DFT results

Compound  Space group  Case  Method  Remark  Result  measured
titanium tribromide  R-3  atomically thin sheet, 2L  r²SCAN+rVV10  -  largest local magnetic moment (spin contribution) 0.892 μ_B  -
hafnium titanate  P4/nbm  -  GGA-PBE  -  crystal density 7.601 g/cm³; average distance from each atom to its closest neighbor 1.930 Å; a-axis length 5.090 Å; c 4.897 Å; average distance d_avg from Ti to the 4 nearest atoms 1.877 Å  HfTiO4 (Pbcn): density = 7.21 g/cm³
CsCl-type rhodium aluminide  -  -  optB88-vdW  -  theoretical bandgap energy 0.00 eV  -
chalcopyrite lithium indium diselenide  I-42d  -  PET-OMAD-S (machine-learned potential)  -  E_form -0.84 eV/atom  -
Cr1 Mo3 N4  P-6m2  (11-20) surface, 4.2 Å thick layer  GGA-PBE  doubtful  surface energy per unit area 2.22 J/m2  -
rock salt potassium chloride  Fm-3m  (0 0 1) surface, 9.3 Å thick layer  DFT-LDA  -  theoretical minimum direct band gap 4.997 eV  bulk KCl (Fm-3m): band gap = 8.5 eV
manganese monoboride  -  thin film exposing the (001) face, thickness ~8 Å, Cr replacing the outermost Mn atoms  revPBE  -  net magnetization 0.65 μ_B/atom  -
NbSi3C4  P3m1  P substituting for Si (site 2 of 3), 1 in 12  PET-OMat-S (machine-learned potential)  -  substitution energy E_sub 0.56 eV  -